Computed values

Formula & Symmetry & Case & Theory & Remark & Result & observed \\
\hline
Sr3GeS & P3m1 & - & DFT (PBEsol) & - & energy of formation -0.86 eV/atom & - \\
Ru2Co intermetallic & No. 15 & - & DFT (LDA) & - & energy of formation 0.06 eV/atom & - \\
cubic perovskite SrZrO3 & - & - & SCAN & without LO-TO splitting & top optical phonon 585 cm-1 & - \\
LaSmCr2O6 & Pmc21 & - & PBE+U & - & lattice constant a 7.820 Å; lattice constant b 5.483 Å; lattice constant c 5.612 Å & - \\
ordered MoS0.5Se1.5 & No. 164 & P-3m1 chemical order, 5% hetero-pairs & r2SCAN+D3(BJ)-ATM & - & volume 20.1 Å³/atom & - \\
Mg3ZnO4 & Pmmm & +2.25% shear strain between [001] and [100] & PBE+D3(BJ) & - & mean electron mass 0.29 m_e & - \\
ordered Sn0.5Ge0.5Se & - & sheet, uniaxial strain ε_xx = +2%, x ∥ shortest lattice vector & MACE-MPA-0 (machine-learned potential) & without LO-TO splitting & top optical phonon 215 cm-1 & - \\
CsCl-type CdAg & - & - & DFT (PBE) & doubtful & volume 19.5 Å³/atom & volume = 18.46 Å³/atom (diffraction) \\
InCr2FeO4I4 & - & sheet & DFT (PBE) & not the ground state & mean distance to the nearest neighbour 2.280 Å; height between the outermost atoms 5.935 Å; lattice constant a 3.923 Å; lattice constant b 7.245 Å; mean distance from the I site to its 2 nearest neighbours 2.769 Å & - \\
Y2Se2Te & - & sheet & DFT (LDA) & - & electron affinity 5.05 eV & - \\
BN & - & sheet, biaxially strained in plane by +2% & DFT (PBE) & - & ionization energy 5.90 eV & - \\
tetragonal BaTiO3 & P4mm & +2.4% biaxial strain in the (100) plane, other dimensions held & HSEsol & - & calculated band gap 3.20 eV & unstrained BaTiO3 (tetragonal, P4mm): band gap = 3.2 eV \\
tantalum vanadium chromium nitride Ta4VCr2N7 & No. 12 & - & MACE-MPA-0 (machine-learned potential) & - & energy of formation -0.85 eV/atom & - \\
L12 Ni3Fe & Pm-3m & - & DFT (PBEsol) & - & elastic Debye temperature 521.0 K & Ni3Fe (phase not stated): Debye temperature = 400 K (calorimetric, approximate value, specific heat) \\
scandium aluminum oxide ScAlO3 & No. 12 & - & MACE-MPA-0 (machine-learned potential) & - & volume 10.6 Å³/atom & ScAlO3 (Pnma): volume = 9.30 Å³/atom (293 K, diffraction) \\
ordered HgS0.5Se0.25Te0.25 & No. 156 & P3m1 chemical order, 10% hetero-pairs & PBE+D3 & - & volume 29.6 Å³/atom & - \\
PtCd2Zn & P4/mmm & +2% uniaxial strain along [001], other dimensions held & DFT (LDA) & - & density of states within about 0.2 eV of the Fermi level 0.344 states/eV per atom; mean Fermi velocity 9.635 10⁵ m/s; uniaxial stress, positive in tension 3.264 GPa & - \\
PbGeSi2N4O2 & No. 1 & - & DFT (PBE) & - & volume 14.4 Å³/atom & - \\
Ge4SnSeTe4 & P4mm & - & DFT (LDA) & doubtful & density of states within about 0.2 eV of the Fermi level 0.450 states/eV per atom & - \\
half-Heusler MgCuSb & - & +1.5% (001) biaxial strain, out-of-plane dimension fixed & DFT (r2SCAN) & - & density of states within about 0.2 eV of the Fermi level 0.102 states/eV per atom & - \\
LiO4Br & - & sheet, on the lattice of LiO4I & PBE0@PBE & - & calculated band gap 6.43 eV & - \\
trigonal Te & - & - & DFT (PBE) & - & bulk modulus 21 GPa & bulk modulus = 23.02 GPa (hexagonal) \\
titanium aluminum silicide Ti4AlSi3 & No. 6 & -0.8% (010) biaxial strain & DFT (r2SCAN) & - & longest distance from Si to its first shell of neighbours 2.784 Å; strain normal to the (010) plane 0.607 % & - \\
Cs2In2Br3F3 & No. 160 & +1.2% (0001) biaxial strain & DFT (PBE) & - & hole mass (harmonic mean over directions) 1.277 m_e & - \\
thorianite (ThO2) & - & - & HSE03 & - & calculated smallest direct gap 5.976 eV & band gap = 5.4 eV (fluorite (cubic), single crystal, spectroscopic ellipsometry) \\
hafnium zirconium vanadium nitride HfZrVN3 & No. 107 & - & MACE-MPA-0 (machine-learned potential) & - & energy of formation -1.50 eV/atom & - \\
indium aluminum nitride InAl2N3 & No. 71 & - & hybrid DFT (HSE06) & - & calculated band gap 3.81 eV & - \\
lead oxide PbO & - & sheet, uniaxially strained in-plane by -1.5%, normal to a shortest lattice vector & rSCAN & - & ionization energy 4.81 eV & - \\
HPbOCl & Pnma & - & GLLB-SC & - & mean electron mass 0.93 m_e & - \\
TaTiSe2Te2 & No. 156 & - & PET-OMat-S (machine-learned potential) & doubtful: it includes the strain energy of another functional's geometry & energy of formation -0.68 eV/atom & - \\
manganese molybdenum phosphide MnMo3P4 & No. 187 & at 7.5 GPa & DFT (r2SCAN) & - & density of states within about 0.2 eV of the Fermi level 0.434 states/eV per atom; spin polarisation near the Fermi level 5.71 %; largest spin moment on one atom 1.215 μB & - \\
CuMnO2 & C2/m & - & DFT (PBE) & not the ground state & net moment 1.00 μB/atom & - \\